{"formula": "BiAs2InSe2Te4", "sg": "Pm", "case": "(001) biaxial strain, ε = -1.5%", "xc": "r2SCAN+rVV10", "a [Å]": 7.230, "unit-cell edge length b [Å]": 4.032, "c lattice constant [Å]": 20.03, "mass density [g cm⁻³]": 6.567, "mean nearest-neighbour distance [Å]": 2.769, "shortest Bi–neighbor distance in the first coordination shell [Å]": 2.836}
{"formula": "Bi3InSe2Te4", "sg": "Imm2", "xc": "r2SCAN meta-GGA", "a [Å]": 4.350, "unit-cell edge length b [Å]": 6.282, "c lattice constant [Å]": 22.98, "mass density [g cm⁻³]": 7.457, "mean nearest-neighbour distance [Å]": 3.033}
{"formula": "RuSc6Te2", "sg": "P-62m", "case": "-2.25% axial strain in the [1-100] direction", "xc": "r2SCAN meta-GGA", "a [Å]": 7.649, "c lattice constant [Å]": 3.861, "mass density [g cm⁻³]": 5.209, "mean nearest-neighbour distance [Å]": 2.815, "shortest Sc–neighbor distance in the first coordination shell [Å]": 2.575, "longest Sc bond length in the first coordination shell [Å]": 3.508, "observed": "unstrained RuSc6Te2 (P-62m): a = 7.719 Å (polycrystal, 295 K, powder X-ray diffraction)"}
{"formula": "LuNiC2", "sg": "P4/nmm", "xc": "r2SCAN meta-GGA", "a [Å]": 3.438, "c lattice constant [Å]": 7.350, "mass density [g cm⁻³]": 9.849, "mean nearest-neighbour distance [Å]": 1.791}
{"formula": "1T-hafnium ditelluride", "sg": "P-3m1", "case": "+0.8% axial strain in the [11-20] direction", "xc": "r2SCAN+D3(BJ)", "a [Å]": 3.971, "c lattice constant [Å]": 6.744, "mass density [g cm⁻³]": 7.783, "mean nearest-neighbour distance [Å]": 2.876, "shortest Te–neighbor distance in the first coordination shell [Å]": 2.876, "longest Te bond length in the first coordination shell [Å]": 2.882, "observed": "unstrained HfTe2 (CdI2 type, P-3m1): a = 3.951, c = 6.659 Å"}
{"formula": "Ti4Mn3Pd", "sg": "P4/mmm", "case": "+0.8% uniaxial strain along [110]", "xc": "r2SCAN meta-GGA", "remark": "doubtful", "a [Å]": 4.320, "c lattice constant [Å]": 6.061, "mass density [g cm⁻³]": 6.794, "mean nearest-neighbour distance [Å]": 2.615, "shortest Mn–neighbor distance in the first coordination shell [Å]": 2.591, "longest Mn bond length in the first coordination shell [Å]": 2.688}
{"formula": "tetragonal molybdenum digermanide", "xc": "r2SCAN meta-GGA", "a [Å]": 3.320, "c lattice constant [Å]": 8.192, "mass density [g cm⁻³]": 8.872, "mean nearest-neighbour distance [Å]": 2.665, "shortest Mo–neighbor distance in the first coordination shell [Å]": 2.696, "longest Mo bond length in the first coordination shell [Å]": 2.771, "observed": "a = 3.31 Å (MoSi2 type, high-temperature phase), density 8.91 g/cm³ (β, MoSi2 type, X-ray)"}
{"formula": "Pt2WMoNbSi6", "sg": "P1", "xc": "r2SCAN meta-GGA", "a [Å]": 3.322, "unit-cell edge length b [Å]": 4.728, "c lattice constant [Å]": 11.09, "mass density [g cm⁻³]": 9.719, "mean nearest-neighbour distance [Å]": 2.501}